formula; space group; case; functional; result; expt.
triclinic GaAlO3; P-1, #2; Pb_Al, 1/6 substitution; DFT (PBEsol); "cell parameter a 3.060 Å; lattice constant b 5.838 Å; cell length c 6.317 Å; average distance from the impurity site to the 4 nearest atoms 2.142 Å; per-atom volume change ΔV/V_0 5.415 %"; -
antifluorite Mg2Ge; Fm-3m, #225; Sn_Ge, 1/16 substitution; DFT (r2SCAN); "cell parameter a 6.380 Å; average distance from the impurity site to the 8 nearest atoms 2.847 Å; per-atom volume change ΔV/V_0 1.202 %"; -
AlF3; Pm-3m; -; DFT (PBE); cell parameter a 3.648 Å; -
Rb2Li2SeS; P21/m; -; DFT (r2SCAN); "cell parameter a 7.404 Å; lattice constant b 4.502 Å; cell length c 9.008 Å"; -
orthorhombic Ga3AsSb2; Cmc21, #36; Si_Ga (site 2 of 3), 4.17% Si substitution; DFT (PBEsol); "cell parameter a 4.216 Å; lattice constant b 21.89 Å; cell length c 6.899 Å; average distance from the impurity site to the 4 nearest atoms 2.556 Å; per-atom volume change ΔV/V_0 0.289 %"; -
B2PN; P-4m2; -; DFT (r2SCAN); "cell parameter a 2.903 Å; cell length c 4.137 Å"; -
rhombohedral HgCd3STe3; R3m, #160; -; DFT (PBEsol); "cell parameter a 8.971 Å; cell length c 10.90 Å; theoretical density 6.245 g/cm³; nearest-neighbor distance averaged over all atoms 2.655 Å; mean bond length at the Te site for 4-fold coordination 2.800 Å"; -
Mg2Si; Fm-3m; -; DFT (r2SCAN); cell parameter a 6.328 Å; a = 6.338 Å
orthorhombic NiIrSi2; Pmc21, #26; -; DFT (PBE); "cell parameter a 3.309 Å; lattice constant b 5.972 Å; cell length c 5.425 Å; theoretical density 9.512 g/cm³; nearest-neighbor distance averaged over all atoms 2.346 Å; minimum nearest-neighbour distance 2.321 Å"; -
trigonal MoW3B8; P3m1, #156; O_B (site 6 of 8), 3.12% O substitution; DFT (PBE); "cell parameter a 3.021 Å; cell length c 14.11 Å; average distance from the impurity site to the 3 nearest atoms 2.061 Å; per-atom volume change ΔV/V_0 0.823 %"; -
rhombohedral Al3ScO6; R3, #146; -; DFT (PBEsol); "cell parameter a 4.921 Å; cell length c 13.22 Å"; -
rhombohedral CrAgTe2; R3m, #160; -; DFT (PBE); "cell parameter a 4.110 Å; cell length c 21.73 Å"; -